Calculated properties

ordered W0.75Mo0.25S1.75Se0.25 in P3m1, +2% biaxial strain in the (0001) plane by GFN1-xTB (tight binding) → volume 17.9 Å^3/atom
SnCdAu2O4 in P4mm by rVV10 → formation energy -0.46 eV/atom
ordered Rb0.5Li0.5Ta0.5Nb0.5O3 in R3m by PW91 → calculated direct band gap 2.461 eV
VHfCN in R3m by PBEsol → formation energy -1.15 eV/atom
SiO2 in I-4, +1.5% biaxial strain in the (110) plane by PBE+D3 → calculated E_gap 5.56 eV; vs experiment: unstrained SiO2 (phase not stated): band gap 8.6 eV
Ta2O5 in Pbam by SevenNet-0 (machine-learned potential) → volume 18.6 Å^3/atom; vs experiment: Ta2O5 (Pmmm): volume 12.73 Å³/atom (diffraction)
h-ScN in P63/mmc, started as wurtzite by PBE0 → calculated E_gap 2.20 eV; vs experiment: ScN (Fm-3m): band gap 0.9 eV
AlCu2ScO4 in P-3m1 by PBE → static dielectric constant κ 11.7
Cs2NiO2 in I4/mmm by PBEsol → arithmetic mean of the Voigt and Reuss shear moduli 10.11 GPa, Hill-averaged Young's modulus 26.84 GPa, C11 34.47 GPa, C12 19.43 GPa, C13 18.54 GPa, C33 54.92 GPa
IrRh3 in P-6m2 by SevenNet-l3i5 (machine-learned potential) → volume 14.4 Å^3/atom
LiPF6 in R-3, +1% biaxial strain in the (0001) plane by HSE06@PBE → calculated E_gap 10.03 eV
In4Mn2Tm5 in Pbam by PBE → volume 23.6 Å^3/atom
Na3VAs2 in Ibam by PBE → formation energy -0.40 eV/atom
PtZrSe4 in P21/m by HSE06 → calculated direct band gap 1.015 eV
cubic K2ReBr6 in Fm-3m by SevenNet-l3i5 (machine-learned potential) (remark: not the ground state) → formation energy -1.08 eV/atom; vs experiment: formation enthalpy -1036 kJ/mol, or -1.193 eV/atom (single crystal, 298 K)
LiGaS2 in P21, +3.6% uniaxial strain along [100] by HSE06@PBE → calculated E_gap 3.35 eV; vs experiment: unstrained LiGaS2 (orthorhombic Pna21): band gap 4.15 eV (single crystal, optical absorption)
AuPAsI in Pmm2 by PBEsol → density of electronic states g(E) within roughly 0.2 eV on either side of the Fermi level 0.464 states/eV per atom, average v_F 7.350 10⁵ m/s
B2 PtTi by WC → density of electronic states g(E) within roughly 0.2 eV on either side of the Fermi level 1.456 states/eV per atom, average v_F 3.811 10⁵ m/s
SnHfPb2O6 in Pmm2 by PBEsol → hole effective mass m_h* harmonically averaged over directions 0.635 m_0
Bi3SbTe6, freestanding sheet, +0.5% uniaxial strain along a shortest lattice vector by r2SCAN → in-plane transverse strain -0.090 %
HfTi2IrSi4 in Pm, +3% biaxial strain in the (001) plane by PBE → density of electronic states g(E) within roughly 0.2 eV on either side of the Fermi level 0.511 states/eV per atom
AgMo7 in C2/m, +1% biaxial strain in the (001) plane by PBEsol → density of electronic states g(E) within roughly 0.2 eV on either side of the Fermi level 0.693 states/eV per atom, strain-induced change in total energy 3.635 meV/atom, mean in-plane stress σ_∥ (positive = tensile) 3.931 GPa
MnGeO4 in Cmmm by PBE (remark: not the ground state) → Debye temperature (elastic) 654.7 K
rutile SnO2 in P42/mnm by PBE (remark: without LO-TO splitting) → highest-frequency Γ mode without LO–TO splitting 707 cm^-1; vs experiment: highest zone-centre phonon 773 cm⁻¹ (rutile (cassiterite), Raman)
In4AuNi6Pd in Pmm2, +1.6% biaxial strain in the (001) plane by SevenNet-0 (machine-learned potential) → volume 16.9 Å^3/atom
Ru5Rh in C2/m by PBE → density of electronic states g(E) within roughly 0.2 eV on either side of the Fermi level 1.063 states/eV per atom
cubic WO3, -1% biaxial strain in the (110) plane by PBEsol → volume 13.6 Å^3/atom; vs experiment: unstrained WO3 (P21/c): volume 13.24 Å³/atom (diffraction)
ordered In0.25Al0.75As in Amm2 by PET-MAD-S 1.6 (machine-learned potential) → formation energy -0.54 eV/atom
RuCePO in P4/nmm, at 15 GPa by PBEsol (remark: doubtful: the average over energy may be far from the value at the Fermi level itself, and can even change the other way) → density of electronic states g(E) within roughly 0.2 eV on either side of the Fermi level 0.970 states/eV per atom, spin polarization near the Fermi level 25.70 %
HfAl2SrO6 in R32, at 12 GPa by PBEsol → lattice constant a 5.168 Å, c-axis length 12.42 Å, crystallographic density D_x 7.215 g/cm3, nearest-neighbor distance averaged over all atoms 1.920 Å
GaAs, -1% biaxial strain in the (001) plane by MACE-MPA-0 (machine-learned potential) → volume 23.4 Å^3/atom; vs experiment: unstrained GaAs (F-43m): volume 22.59 Å³/atom (diffraction)
Bi2Te3, freestanding sheet by HSE06 → calculated E_gap 1.44 eV